DFT results

When Mg2SiO4 (Fd-3m) (+3.6% shear strain between [001] and [110]) is calculated with r²SCAN+D4 (remark: without LO-TO splitting), the ω_max(Γ) is 845 1/cm. Experiment gives unstrained Mg2SiO4 (spinel, Fd-3m) a highest zone-centre phonon of 837 cm⁻¹ (powder, micro-Raman).
When CoNi3O4 (Cmmm) is calculated with PBE (remark: doubtful), the N(E) within ~0.2 eV of EF is 0.694 states/eV per atom.
We ran PET-OMat-S (machine-learned potential) on Zr2SiGeTe8 (Pmmm) and found that its mean atomic volume is 32.2 Å^3/atom.
When CrGeO3 (R-3) is calculated with HSE06, the net magnetic moment μ is 0.00 μ_B/atom.